Relaxed structures from a DFT study of interstitial Cl in ZnS (F-43m)

They can include metastable forms and reference structures, such as a clean host or a free molecule. Learned potentials proposed many of the starting structures, and made any amorphous part.

A periodic cell (ClS27Zn27, charge -1), relaxed in r2SCAN with forces of up to 0.12 eV/Å left:
55
Lattice="-8.0852 0 8.0852 0 8.0852 8.0852 -8.0852 8.0852 0" pbc="T T T"
Zn -2.698 2.697 0.056
Zn -5.427 5.423 0.069
Zn -2.684 0.07 2.685
Zn -5.407 2.704 2.705
Zn -0.055 2.694 2.701
Zn -8.043 5.431 2.689
Zn -2.703 5.407 2.704
Zn -5.422 8.059 2.698
S -4.049 4.042 4.055
S -6.747 6.746 4.072
S -9.441 9.436 4.069
Zn -5.426 0.069 5.428
Zn -8.06 2.699 5.418
Zn -10.789 5.429 5.394
Zn -5.399 5.4 5.404
Zn -0.067 5.423 5.43
Zn -8.1 8.091 5.404
Zn -2.695 8.06 5.421
Zn -10.788 10.788 5.411
Zn -5.438 10.79 5.436
S -4.066 6.748 6.75
S -6.751 4.056 6.753
S -9.437 6.741 6.76
S -12.132 9.438 6.763
S -6.765 9.411 6.773
S -9.443 12.124 6.763
Zn -2.686 5.432 8.046
Zn -8.095 0.027 8.095
Zn -5.419 2.697 8.06
Zn -8.095 5.396 8.1
Zn -10.792 8.09 8.096
Zn -5.401 8.088 8.105
Zn -8.099 10.784 8.101
S -12.122 12.138 9.223
S -9.441 4.054 9.448
S -6.753 6.739 9.448
S -14.836 9.442 9.449
S -9.434 9.417 9.44
S -4.065 9.438 9.443
S -6.757 12.123 9.447
S -9.435 14.84 9.44
S -12.134 6.75 9.451
Zn -5.388 5.425 10.792
Zn -8.094 8.09 10.797
Zn -10.78 10.785 10.777
S -9.446 6.747 12.138
S -6.757 9.439 12.136
Cl -12.145 12.139 12.146
S -9.223 12.142 12.127
S -12.136 15.069 12.145
S -12.149 9.225 12.15
S -15.057 12.137 12.161
S -9.446 9.444 14.838
S -14.84 14.835 14.845
S -12.158 12.138 15.058

A periodic cell (ClS27Zn27, charge +1), relaxed in r2SCAN:
55
Lattice="-8.0852 0 8.0852 0 8.0852 8.0852 -8.0852 8.0852 0" pbc="T T T"
Zn -5.395 5.365 0.031
Zn -0.157 0.034 0.158
Zn -2.61 0.244 2.611
Zn -5.396 2.727 2.725
Zn -2.709 5.387 2.708
Zn -5.411 8.059 2.721
S -4.062 4.046 4.065
S -6.761 6.699 4.056
S -9.415 9.471 4.088
Zn -2.722 2.727 5.395
Zn -10.556 5.203 5.42
Zn -5.418 5.375 5.419
Zn -0.026 5.37 5.395
Zn -8.081 8.075 5.393
Zn -2.72 8.059 5.413
Zn -5.385 10.769 5.384
Zn -5.841 0.459 5.842
S -9.436 6.717 6.728
S -6.729 9.412 6.73
S -9.419 12.085 6.742
S -6.763 4.007 6.766
S -4.054 6.7 6.763
S -12.113 9.455 6.793
Zn -10.806 2.734 8.09
Zn -8.101 5.386 8.102
Zn -10.803 8.033 8.098
Zn -5.392 8.076 8.079
Zn -13.531 10.742 8.113
Zn -8.087 10.732 8.085
Zn -10.798 13.412 8.052
S -12.151 6.713 9.447
S -6.724 6.718 9.437
S -9.409 9.346 9.416
S -4.085 9.473 9.417
S -12.084 11.971 9.363
S -6.745 12.082 9.424
S -9.445 4.04 9.451
S -14.864 9.409 9.485
S -9.502 14.731 9.506
Zn -5.418 5.206 10.554
Zn -8.087 2.73 10.808
Zn -8.095 8.031 10.806
Zn -10.768 10.665 10.766
Zn -8.055 13.41 10.801
S -11.599 14.49 11.603
S -12.138 9.392 12.141
S -6.794 9.46 12.117
S -9.362 11.969 12.086
S -14.804 12.125 12.117
S -9.446 6.712 12.154
Cl -13.098 14.665 13.094
Zn -8.116 10.742 13.536
S -12.116 12.125 14.806
S -9.485 9.41 14.87
S -15.02 14.811 15.027

A periodic cell (ClS27Zn27, charge +1), relaxed in r2SCAN:
55
Lattice="-8.0852 0 8.0852 0 8.0852 8.0852 -8.0852 8.0852 0" pbc="T T T"
Zn -5.407 5.393 0.037
Zn -2.662 5.282 2.676
Zn -8.057 5.392 2.705
Zn -8.079 10.649 2.675
S -4.025 3.99 4.043
S -6.706 6.718 4.041
S -9.418 9.372 4.061
Cl -5.297 9.334 5.303
Zn -10.718 5.412 5.355
Zn -5.366 5.354 5.379
Zn -0.024 5.399 5.425
Zn -2.555 7.935 5.383
Zn -8.145 7.982 5.403
Zn -10.769 10.743 5.39
S -6.704 3.987 6.722
S -4.024 6.716 6.718
S -12.103 9.383 6.734
S -9.44 12.11 6.736
S -9.42 6.649 6.771
S -6.982 9.244 6.994
Zn -8.067 5.29 8.081
Zn -2.687 5.396 8.07
Zn -10.77 8.035 8.06
Zn -2.659 10.646 8.098
Zn -13.446 10.74 8.066
Zn -8.069 16.136 8.082
Zn -5.387 7.985 8.152
Zn -8.149 10.849 8.165
S -9.404 3.927 9.421
S -12.057 6.628 9.393
S -6.754 6.653 9.432
S -14.775 9.369 9.417
S -9.42 9.37 9.435
S -4.046 9.371 9.435
S -12.114 12.116 9.401
S -9.411 14.791 9.429
S -6.72 12.108 9.456
Zn -13.448 7.936 10.649
Zn -5.34 5.411 10.727
Zn -10.677 10.879 10.692
Zn -8.047 8.035 10.782
Zn -5.374 10.745 10.783
Zn -10.758 16.139 10.772
S -11.76 9.15 11.777
S -14.926 12.22 12
S -9.378 6.627 12.072
S -6.717 9.382 12.116
S -9.39 12.112 12.132
S -12.108 14.788 12.122
Zn -8.051 10.739 13.461
Zn -13.506 11.581 13.515
Zn -13.456 16.146 13.469
S -9.404 9.371 14.788
S -14.799 14.786 14.82
S -11.986 12.211 14.937

A periodic cell (ClS27Zn27, atomic moments summing to 0.8 μB), relaxed in r2SCAN with forces of up to 0.15 eV/Å left:
55
Lattice="-8.0852 0 8.0852 0 8.0852 8.0852 -8.0852 8.0852 0" pbc="T T T"
Zn -8.086 8.081 0.003
Zn -2.72 5.367 2.696
Zn -8.077 5.396 2.755
Zn -10.758 8.053 2.755
S -6.441 6.784 3.792
S -4.064 4.017 4.047
S -9.43 9.516 3.998
Zn -7.673 8.434 4.978
Cl -8.799 6.558 5.315
Zn -2.68 2.74 5.388
Zn -5.384 5.437 5.356
Zn -5.417 10.735 5.378
S -6.792 4.108 6.69
S -4.026 6.728 6.738
S -12.157 9.478 6.696
S -9.423 12.141 6.741
S -6.73 9.406 6.767
S -10.065 6.285 7.449
Zn -5.421 2.784 8.001
Zn -5.382 8.04 8.095
Zn -10.884 8.247 8.132
Zn -2.719 10.718 8.136
Zn -8.097 10.796 8.076
Zn -5.432 13.437 8.104
Zn -10.758 13.499 8.105
Zn -8.119 5.322 8.187
S -12.168 6.712 9.436
S -6.754 6.711 9.437
S -9.421 9.433 9.42
S -14.807 9.486 9.358
S -12.144 12.14 9.4
S -9.46 3.93 9.515
S -4.059 9.358 9.483
S -6.764 12.09 9.46
S -9.408 14.818 9.47
Zn -13.346 8.238 10.62
Zn -10.798 10.772 10.717
Zn -5.388 5.394 10.781
Zn -8.095 8.079 10.778
Zn -16.123 10.792 10.766
Zn -5.406 10.751 10.791
S -9.45 6.724 12.111
S -6.758 9.409 12.144
S -12.101 9.452 12.115
S -9.496 12.025 12.086
S -14.809 12.118 12.137
S -12.141 14.785 12.167
Zn -8.089 5.401 13.461
Zn -10.779 8.088 13.466
Zn -8.123 10.778 13.465
Zn -10.94 13.313 13.513
Zn -13.493 16.156 13.482
S -9.441 9.414 14.836
S -14.83 14.801 14.832
S -12.242 11.971 14.882

A periodic cell (ClS27Zn27, atomic moments summing to 0.7 μB), relaxed in r2SCAN with forces of up to 0.14 eV/Å left:
55
Lattice="-8.0852 0 8.0852 0 8.0852 8.0852 -8.0852 8.0852 0" pbc="T T T"
Zn -2.675 0.051 2.678
Zn -5.367 2.736 2.681
Zn -5.544 7.93 2.706
S -4.023 4.052 4.051
S -6.829 6.612 4.098
S -9.414 9.445 4.052
S -4.621 9.03 4.717
Zn -8.039 2.689 5.401
Zn -10.766 5.444 5.382
Zn -5.392 5.352 5.431
Zn -13.432 8.136 5.401
Zn -8.102 8.078 5.406
Zn -10.757 10.806 5.397
Zn -2.701 8.053 5.486
S -6.747 9.44 6.722
S -9.391 12.214 6.658
S -6.726 4.006 6.791
S -9.437 6.738 6.768
S -4.053 6.665 6.801
S -12.084 9.457 6.767
Zn -7.933 10.954 7.917
Zn -8.065 0.038 8.074
Zn -10.781 2.715 8.071
Zn -8.081 5.394 8.091
Zn -2.627 5.446 8.055
Zn -5.395 8.096 8.074
Zn -13.425 10.78 8.146
Zn -10.765 8.124 8.152
S -9.107 9.509 9.186
S -9.438 4.047 9.434
S -12.183 6.636 9.369
S -6.731 6.745 9.426
S -4.043 9.45 9.412
S -6.701 12.176 9.418
S -12.09 12.254 9.376
S -9.399 14.853 9.434
S -14.827 9.424 9.462
Zn -10.338 11.146 10.372
Cl -11.552 9.295 10.591
Zn -8.045 8.159 10.74
Zn -8.09 2.71 10.773
Zn -10.802 5.414 10.755
Zn -5.347 5.466 10.764
Zn -8.096 13.466 10.763
S -9.476 6.842 12.061
S -6.697 9.455 12.122
S -14.837 12.209 12.067
S -12.095 14.867 12.125
S -9.405 12.126 12.157
Zn -8.105 5.516 13.37
Zn -13.562 10.976 13.496
S -9.424 9.447 14.816
S -12.099 12.155 14.79
S -14.825 14.862 14.777
Zn -13.487 13.476 16.086

A periodic cell (ClS27Zn27, charge +1), relaxed in r2SCAN with forces of up to 0.17 eV/Å left:
55
Lattice="-8.0852 0 8.0852 0 8.0852 8.0852 -8.0852 8.0852 0" pbc="T T T"
Zn -5.366 5.27 0.153
Zn -2.575 0.116 2.597
Zn -5.325 2.746 2.641
Zn -8.067 5.395 2.712
S -4.025 4.06 4.033
S -6.724 6.747 4.028
S -9.374 9.468 4.026
Zn -5.248 0.795 5.237
Zn -2.633 2.749 5.333
Zn -8.105 2.776 5.4
Zn -0.136 5.285 5.389
Zn -10.711 5.368 5.372
Zn -5.372 5.43 5.381
Zn -8.058 8.101 5.383
S -6.722 4.071 6.723
S -9.412 6.74 6.713
S -4.019 6.745 6.738
S -6.714 9.43 6.734
S -12.005 9.57 6.823
S -9.464 12.06 6.783
Zn -10.758 2.755 8.069
Zn -5.394 2.786 8.106
Zn -8.071 5.421 8.082
Zn -2.698 5.396 8.074
Zn -10.76 8.03 8.082
Zn -5.368 8.1 8.077
Zn -8.085 10.724 8.09
Zn -8.152 0.188 8.165
S -9.407 4.073 9.433
S -12.139 6.737 9.435
S -6.699 6.736 9.428
S -9.437 9.38 9.43
S -14.779 9.478 9.442
S -4.009 9.464 9.396
S -12.087 12.117 9.429
S -9.393 14.817 9.407
S -6.777 12.056 9.476
Zn -8.091 8.024 10.746
Zn -13.435 13.464 10.732
Zn -8.04 2.755 10.776
Zn -10.759 5.42 10.773
Zn -13.461 8.108 10.792
Zn -10.767 10.753 10.768
S -11.876 14.763 11.903
S -6.829 9.56 12
S -12.118 9.445 12.137
S -9.424 12.11 12.095
S -14.809 12.164 12.14
S -9.42 6.737 12.15
Zn -10.78 8.104 13.475
Zn -13.468 10.8 13.48
Cl -13.617 14.767 13.649
S -9.434 9.479 14.797
S -12.116 12.149 14.824
S -15.192 14.568 15.218

A periodic cell (ClS27Zn27, atomic moments summing to 0.8 μB), relaxed in r2SCAN with forces of up to 0.14 eV/Å left:
55
Lattice="-8.0852 0 8.0852 0 8.0852 8.0852 -8.0852 8.0852 0" pbc="T T T"
S -2.024 3.597 2.091
Zn -8.09 5.408 2.681
Zn -8.137 10.712 2.814
S -4.096 4.05 4.046
S -6.735 6.807 3.97
S -9.475 9.322 4.134
Zn -5.255 5.59 5.227
Zn -8.056 2.719 5.422
Zn -2.731 2.697 5.378
Zn -10.765 5.374 5.406
Zn -8.052 8.104 5.386
S -6.438 4.111 6.457
S -9.441 6.802 6.693
S -4.009 6.795 6.722
S -12.144 9.423 6.736
S -6.732 9.453 6.731
S -9.456 12.132 6.709
Zn -7.66 5.765 7.65
Zn -5.398 2.747 8.036
Zn -2.697 5.413 8.063
Zn -10.766 8.139 8.074
Zn -5.408 8.088 8.06
Zn -2.825 10.687 8.141
Zn -8.094 10.815 8.06
Cl -8.625 3.849 8.174
S -6.71 6.746 9.441
S -12.159 6.803 9.39
S -14.863 9.497 9.403
S -9.431 9.468 9.423
S -12.125 12.135 9.406
S -6.742 12.129 9.431
S -9.442 14.831 9.424
S -4.146 9.311 9.478
Zn -8.096 8.117 10.747
Zn -13.504 8.182 10.708
Zn -10.878 5.587 10.829
Zn -10.773 10.826 10.78
Zn -5.426 10.766 10.79
Zn -13.472 13.447 10.775
Zn -10.81 16.129 10.809
S -9.421 6.779 12.117
S -6.76 9.406 12.135
S -12.14 9.469 12.095
S -14.845 12.121 12.123
S -9.403 12.133 12.142
S -12.152 14.773 12.159
Zn -10.782 8.13 13.428
Zn -8.101 5.403 13.461
Zn -5.402 8.078 13.478
Zn -13.467 10.813 13.473
S -9.48 9.4 14.789
S -14.844 14.82 14.823
S -12.121 12.121 14.856
Zn -8.11 8.114 16.15
Zn -13.49 13.485 16.164

A periodic cell (ClS27Zn27, atomic moments summing to 0.7 μB), relaxed in r2SCAN with forces of up to 0.14 eV/Å left:
55
Lattice="-8.0852 0 8.0852 0 8.0852 8.0852 -8.0852 8.0852 0" pbc="T T T"
Zn -5.381 2.707 2.729
Zn -2.815 0.125 2.788
S -6.742 6.713 3.968
S -9.427 9.404 4.012
S -4.045 4.057 4.053
Zn -2.776 2.638 5.332
Zn -8.083 8.046 5.332
Zn -5.434 5.399 5.358
Zn -5.451 0.051 5.471
S -8.926 11.616 6.087
S -6.606 9.3 6.638
S -6.778 4.07 6.711
S -9.454 6.745 6.706
S -4.04 6.74 6.679
S -12.145 9.473 6.782
Zn -8.142 0.071 8.084
Zn -5.447 2.759 8.083
Zn -8.112 5.422 8.07
Zn -10.775 8.09 8.079
Zn -5.363 8.06 8.072
Zn -7.867 10.572 8.076
Cl -9.564 12.38 8.345
Zn -3.095 5.821 8.491
S -9.44 4.051 9.421
S -12.124 6.731 9.409
S -6.762 6.771 9.415
S -14.828 9.444 9.412
S -9.4 9.38 9.422
S -4.085 9.458 9.415
S -6.657 12.086 9.434
S -12.345 12.186 9.545
S -9.486 15.088 9.574
Zn -13.476 8.094 10.744
Zn -10.788 10.832 10.676
Zn -8.133 13.487 10.663
Zn -8.092 2.699 10.763
Zn -10.785 5.399 10.772
Zn -8.093 8.091 10.799
Zn -5.489 5.496 10.854
S -9.445 6.741 12.126
S -12.101 9.438 12.057
S -6.757 9.448 12.145
S -14.786 12.116 12.08
S -9.465 12.159 12.064
S -12.195 14.888 12.185
Zn -8.02 5.459 13.399
Zn -10.776 8.135 13.439
Zn -13.43 10.783 13.417
Zn -8.129 10.834 13.428
Zn -10.8 13.5 13.436
S -9.458 9.477 14.793
S -12.13 12.141 14.79
S -14.877 14.827 14.872
Zn -10.804 10.811 16.16
Zn -13.473 13.47 16.161

A periodic cell (ClS27Zn27, atomic moments summing to 0.8 μB), relaxed in r2SCAN with forces of up to 0.12 eV/Å left:
55
Lattice="-8.0852 0 8.0852 0 8.0852 8.0852 -8.0852 8.0852 0" pbc="T T T"
Zn -2.747 2.734 0.023
Zn -0.146 0.161 0.147
Zn -2.634 0.141 2.634
Zn -5.399 2.699 2.732
Zn -2.711 5.396 2.714
Zn -5.415 8.07 2.716
Zn -0.026 2.732 2.751
S -6.764 6.705 4.049
S -4.062 4.042 4.064
S -9.439 9.443 4.082
Zn -8.09 2.671 5.435
Zn -2.733 2.699 5.4
Zn -5.415 5.388 5.414
Zn -8.097 8.064 5.402
Zn -2.716 8.07 5.415
Zn -5.392 10.78 5.39
Zn -8.084 13.48 5.437
Zn -5.843 0.352 5.843
S -9.456 6.693 6.72
S -6.729 9.4 6.733
S -9.431 12.07 6.736
S -6.758 4.025 6.763
S -4.047 6.704 6.765
S -12.134 9.438 6.785
Zn -5.433 2.668 8.093
Zn -8.105 5.389 8.106
Zn -10.808 8.031 8.083
Zn -5.4 8.064 8.097
Zn -8.087 10.734 8.087
Zn -10.768 13.431 8.083
Zn -5.431 13.48 8.085
S -12.093 11.97 9.342
S -12.16 6.714 9.446
S -9.413 9.341 9.415
S -4.079 9.445 9.438
S -6.732 12.071 9.431
S -9.4 14.797 9.403
S -9.455 4.042 9.458
S -6.718 6.694 9.458
S -14.847 9.462 9.501
Zn -13.431 13.356 10.672
Zn -8.082 8.031 10.809
Zn -10.756 10.701 10.759
Zn -8.081 13.431 10.766
S -11.396 14.295 11.399
S -12.136 9.402 12.139
S -6.784 9.44 12.136
S -9.337 11.971 12.095
S -14.83 12.12 12.134
S -9.441 6.714 12.165
Cl -13.143 14.632 13.131
Zn -10.671 13.355 13.431
S -9.497 9.462 14.848
S -12.132 12.12 14.83
S -15.111 14.84 15.117

A periodic cell (ClS64Zn64, charge -1), relaxed in r2SCAN:
129
Lattice="-10.7802 0 10.7802 0 10.7802 10.7802 -10.7802 10.7802 0" pbc="T T T"
Zn -5.375 5.377 0.065
Zn -8.114 8.114 0.071
Zn -2.698 0.007 2.696
Zn -5.393 2.699 2.693
Zn -10.788 8.094 2.693
S -4.039 4.041 4.038
S -6.741 6.741 4.045
S -9.441 9.443 4.038
S -12.13 12.136 4.039
Zn -5.367 0.076 5.365
Zn -8.09 2.701 5.389
Zn -2.695 2.698 5.391
Zn -5.388 5.392 5.387
Zn -0.068 5.375 5.374
Zn -13.411 8.115 5.368
Zn -8.092 8.095 5.387
Zn -10.788 10.792 5.388
Zn -8.111 13.417 5.371
S -6.739 4.047 6.739
S -9.435 6.74 6.738
S -4.046 6.741 6.74
S -6.74 9.435 6.739
S -12.107 9.461 6.744
S -9.459 12.108 6.744
S -14.802 12.155 6.747
S -12.155 14.803 6.747
Zn -8.114 0.077 8.113
Zn -10.786 2.699 8.085
Zn -5.39 2.7 8.089
Zn -13.416 5.377 8.105
Zn -8.091 5.392 8.09
Zn -2.696 5.394 8.09
Zn -16.168 8.119 8.088
Zn -10.786 8.092 8.087
Zn -5.388 8.095 8.09
Zn -0.073 8.115 8.114
Zn -13.476 10.786 8.086
Zn -8.089 10.789 8.088
Zn -5.373 13.418 8.107
Zn -10.787 13.475 8.086
Zn -8.117 16.166 8.11
S -9.44 4.041 9.439
S -6.738 6.74 9.434
S -14.814 9.448 9.447
S -9.437 9.437 9.436
S -4.04 9.443 9.44
S -12.132 12.128 9.44
S -14.823 14.824 9.438
S -12.108 6.747 9.456
S -6.746 12.108 9.457
S -17.513 12.155 9.459
S -9.456 14.805 9.454
S -12.156 17.516 9.462
Zn -10.782 0.008 10.78
Zn -13.483 2.709 10.775
Zn -8.088 2.699 10.784
Zn -10.786 5.395 10.784
Zn -13.477 8.089 10.782
Zn -8.088 8.092 10.783
Zn -2.696 8.094 10.786
Zn -16.173 10.787 10.784
Zn -10.784 10.785 10.784
Zn -5.391 10.792 10.785
Zn -13.477 13.476 10.784
Zn -8.087 13.476 10.785
Zn -16.17 16.174 10.786
Zn -10.788 16.174 10.786
S -12.131 4.044 12.128
S -9.457 6.747 12.107
S -12.13 9.437 12.129
S -6.745 9.46 12.105
S -20.219 12.135 12.129
S -14.822 12.13 12.132
S -9.44 12.128 12.131
S -4.041 12.136 12.128
S -17.513 14.803 12.108
S -12.131 14.818 12.131
S -14.801 17.516 12.108
S -12.13 20.223 12.128
S -14.804 6.747 12.152
S -17.516 9.46 12.153
S -6.748 14.803 12.153
S -9.463 17.516 12.154
Zn -8.109 5.375 13.412
Zn -5.368 8.116 13.409
Zn -10.779 2.708 13.479
Zn -13.474 5.396 13.473
Zn -16.172 8.093 13.474
Zn -10.784 8.089 13.475
Zn -18.87 10.791 13.472
Zn -13.476 10.786 13.475
Zn -8.087 10.786 13.475
Zn -16.174 13.479 13.477
Zn -10.785 13.476 13.476
Zn -13.476 16.175 13.475
Zn -8.091 16.174 13.474
S -17.515 17.522 14.589
S -12.153 6.747 14.803
S -14.824 9.438 14.823
S -9.448 9.448 14.813
S -17.516 12.109 14.801
S -12.132 12.13 14.822
S -6.747 12.155 14.801
S -20.221 14.825 14.822
S -14.812 14.813 14.811
S -9.439 14.824 14.822
S -12.109 17.516 14.8
S -14.817 20.225 14.816
Zn -13.476 8.093 16.17
Zn -8.091 8.116 16.164
Zn -16.171 10.79 16.169
Zn -10.786 10.787 16.172
Zn -13.478 13.48 16.172
Zn -16.164 16.166 16.155
Zn -10.787 16.174 16.168
S -12.154 9.46 17.515
S -14.803 12.109 17.514
S -9.459 12.155 17.512
S -17.526 14.595 17.523
S -12.109 14.804 17.512
S -20.453 17.523 17.528
Cl -17.526 17.526 17.522
S -14.594 17.523 17.512
S -17.521 20.462 17.52
Zn -13.474 10.791 18.868
S -12.131 12.135 20.218
S -14.824 14.826 20.218
S -20.224 20.225 20.223
S -17.53 17.523 20.449

A periodic cell (ClS64Zn64, charge +1), relaxed in r2SCAN:
129
Lattice="-10.7802 0 10.7802 0 10.7802 10.7802 -10.7802 10.7802 0" pbc="T T T"
Zn -2.738 2.701 0.044
Zn -5.394 5.39 0.006
Zn -0.151 0.078 0.151
Zn -2.725 0.002 2.726
Zn -5.399 2.736 2.691
Zn -0.043 2.702 2.739
Zn -8.087 5.396 2.695
Zn -10.764 8.076 2.696
Zn -5.391 8.088 2.699
Zn -8.097 10.777 2.706
S -4.048 4.059 4.049
S -6.742 6.742 4.04
S -9.436 9.426 4.048
S -12.157 12.117 4.074
Zn -5.269 0.191 5.269
Zn -8.086 2.744 5.402
Zn -2.69 2.736 5.4
Zn -10.77 5.39 5.387
Zn -5.39 5.414 5.391
Zn -0.006 5.39 5.395
Zn -13.428 8.044 5.384
Zn -8.086 8.084 5.396
Zn -2.698 8.089 5.392
Zn -10.78 10.775 5.396
Zn -5.391 10.772 5.392
Zn -8.085 13.459 5.39
S -6.743 4.067 6.744
S -9.436 6.733 6.741
S -4.039 6.742 6.743
S -12.133 9.419 6.735
S -6.739 9.427 6.74
S -9.434 12.119 6.739
S -14.813 12.164 6.767
S -12.119 14.831 6.75
Zn -10.854 2.749 8.123
Zn -5.401 2.744 8.086
Zn -13.421 5.311 8.126
Zn -8.097 5.399 8.098
Zn -2.695 5.397 8.088
Zn -15.907 7.859 8.124
Zn -10.78 8.082 8.087
Zn -5.395 8.084 8.086
Zn -13.461 10.774 8.079
Zn -8.085 10.776 8.086
Zn -2.706 10.777 8.098
Zn -10.772 13.472 8.086
Zn -5.39 13.459 8.085
Zn -8.541 0.515 8.541
S -12.13 6.733 9.438
S -6.74 6.734 9.438
S -14.829 9.426 9.411
S -9.431 9.423 9.432
S -4.047 9.426 9.437
S -12.123 12.118 9.425
S -6.738 12.119 9.436
S -14.812 14.821 9.435
S -9.418 14.826 9.419
S -12.114 17.514 9.428
S -9.45 4.051 9.452
S -17.509 12.212 9.512
Zn -10.798 5.396 10.8
Zn -5.386 5.39 10.77
Zn -18.863 8.092 10.787
Zn -13.472 8.088 10.785
Zn -8.087 8.082 10.78
Zn -2.696 8.076 10.764
Zn -16.189 10.752 10.787
Zn -10.773 10.778 10.774
Zn -5.395 10.775 10.78
Zn -13.47 13.463 10.773
Zn -8.086 13.473 10.773
Zn -10.771 16.162 10.772
Zn -8.121 2.748 10.854
S -12.144 4.042 12.144
S -14.827 6.745 12.127
S -9.436 6.734 12.131
S -17.53 9.43 12.131
S -12.12 9.428 12.121
S -6.734 9.419 12.134
S -14.816 12.095 12.103
S -9.424 12.118 12.124
S -17.49 14.805 12.126
S -12.11 14.801 12.111
S -6.749 14.831 12.12
S -14.798 17.492 12.109
S -9.427 17.514 12.115
S -20.24 12.149 12.175
S -4.073 12.117 12.159
S -12.186 20.188 12.187
Zn -8.125 5.311 13.422
Zn -5.384 8.045 13.429
Zn -13.479 5.407 13.48
Zn -10.785 8.087 13.473
Zn -13.471 10.77 13.471
Zn -8.078 10.774 13.461
Zn -16.159 13.431 13.462
Zn -10.773 13.464 13.47
Zn -13.456 16.144 13.457
S -17.462 17.36 14.707
S -12.126 6.745 14.829
S -14.821 9.43 14.822
S -9.41 9.427 14.83
S -17.518 12.114 14.821
S -12.102 12.095 14.816
S -6.767 12.164 14.813
S -20.226 14.807 14.839
S -14.785 14.762 14.787
S -9.434 14.821 14.813
S -12.108 17.492 14.799
S -14.825 20.156 14.826
Zn -8.123 7.86 15.907
Zn -16.138 16.072 16.139
Zn -10.786 10.752 16.189
Zn -13.461 13.43 16.16
S -16.992 19.833 16.995
S -12.13 9.43 17.532
S -14.82 12.114 17.519
S -9.512 12.213 17.51
S -17.51 14.801 17.511
S -12.125 14.805 17.491
S -14.705 17.36 17.463
S -20.194 17.518 17.495
Cl -18.443 20.106 18.441
Zn -18.846 16.162 18.847
Zn -10.786 8.091 18.863
S -12.174 12.15 20.242
S -14.838 14.807 20.227
S -17.494 17.519 20.195
S -20.387 20.254 20.388

A periodic cell (ClS64Zn64, atomic moments summing to 0.7 μB), relaxed in r2SCAN with forces of up to 0.11 eV/Å left:
129
Lattice="-10.7802 0 10.7802 0 10.7802 10.7802 -10.7802 10.7802 0" pbc="T T T"
Zn -2.692 2.693 0.002
Zn -0.003 2.69 2.695
Zn -2.709 5.344 2.739
Zn -10.779 8.088 2.696
Zn -5.413 8.061 2.719
Zn -13.474 10.777 2.7
Zn -8.088 10.777 2.694
S -9.433 9.43 4.049
S -12.125 12.119 4.05
S -4.067 3.993 4.074
S -6.759 6.709 4.066
Zn -10.776 5.389 5.392
Zn -5.406 5.364 5.407
Zn -13.457 8.1 5.415
Zn -8.109 8.067 5.403
Zn -2.716 8.062 5.404
Zn -16.165 10.778 5.405
Zn -10.771 10.784 5.399
Zn -13.49 13.438 5.412
Zn -10.743 16.118 5.431
S -6.679 9.402 6.673
S -9.394 12.175 6.678
S -12.149 14.823 6.728
S -6.75 4.017 6.755
S -9.45 6.728 6.758
S -4.062 6.712 6.752
S -12.104 9.438 6.767
S -14.817 12.092 6.777
Zn -7.896 10.888 7.898
Zn -10.727 13.562 8.004
Zn -10.776 2.696 8.089
Zn -8.091 5.387 8.089
Zn -2.699 5.391 8.09
Zn -5.392 8.078 8.094
Zn -13.435 10.767 8.142
Zn -16.169 13.463 8.094
Zn -10.779 8.101 8.152
S -9.132 9.491 9.185
S -12.094 12.272 9.338
S -9.437 4.042 9.442
S -12.19 6.632 9.387
S -6.737 6.726 9.438
S -14.839 9.409 9.45
S -4.04 9.433 9.428
S -17.519 12.114 9.44
S -6.692 12.162 9.41
S -14.823 14.819 9.438
S -9.404 14.838 9.429
S -12.123 17.515 9.43
Zn -10.34 11.153 10.335
Cl -11.607 9.334 10.639
Zn -8.072 8.135 10.741
Zn -10.779 0.001 10.778
Zn -8.088 2.692 10.774
Zn -10.814 5.391 10.771
Zn -5.387 5.393 10.777
Zn -13.665 7.891 10.783
Zn -18.86 8.085 10.781
Zn -2.691 8.088 10.777
Zn -16.174 10.769 10.787
Zn -5.383 10.786 10.771
Zn -13.443 13.511 10.777
Zn -8.051 13.491 10.768
Zn -5.453 16.086 10.761
Zn -10.768 16.182 10.775
S -12.135 4.034 12.14
S -9.479 6.805 12.083
S -17.514 9.423 12.139
S -6.719 9.432 12.121
S -20.212 12.124 12.128
S -9.395 12.146 12.13
S -4.038 12.119 12.13
S -14.821 12.155 12.101
S -17.54 14.846 12.113
S -12.116 14.844 12.131
S -14.818 17.522 12.124
S -9.427 17.517 12.131
S -12.126 20.212 12.128
S -14.95 6.581 12.177
S -6.763 14.785 12.16
S -12.729 8.953 12.839
Zn -8.116 5.453 13.414
Zn -16.176 13.513 13.439
Zn -8.073 10.746 13.467
Zn -5.399 13.441 13.492
Zn -10.793 13.484 13.463
Zn -13.467 16.194 13.479
Zn -8.098 16.164 13.488
Zn -16.154 18.875 13.479
Zn -10.796 7.986 13.607
Zn -13.604 10.892 13.584
S -9.437 9.42 14.819
S -12.125 12.142 14.824
S -6.754 12.098 14.833
S -17.51 12.152 14.784
S -20.202 14.849 14.775
S -14.826 14.84 14.802
S -9.439 14.802 14.825
S -17.531 17.533 14.795
S -12.121 17.527 14.834
S -14.813 20.21 14.838
S -12.148 6.616 14.935
S -14.906 9.417 14.898
Zn -18.848 13.521 16.105
Zn -13.483 13.493 16.148
Zn -16.181 16.197 16.141
Zn -8.081 8.089 16.169
Zn -16.189 10.832 16.169
Zn -10.784 10.773 16.162
Zn -8.091 13.462 16.177
S -12.132 9.425 17.505
S -14.812 12.138 17.506
S -9.442 12.114 17.518
S -17.515 14.842 17.491
S -12.121 14.795 17.493
S -20.204 17.519 17.52
S -14.831 17.517 17.502
S -17.521 20.209 17.52
Zn -16.155 13.505 18.828
Zn -13.502 16.113 18.811
Zn -10.781 8.089 18.861
Zn -13.472 10.779 18.858
Zn -8.088 10.778 18.866
Zn -18.847 16.186 18.858
Zn -16.172 18.866 18.859
S -12.128 12.123 20.21
S -14.827 14.802 20.204
S -17.512 17.513 20.214
S -20.211 20.206 20.215
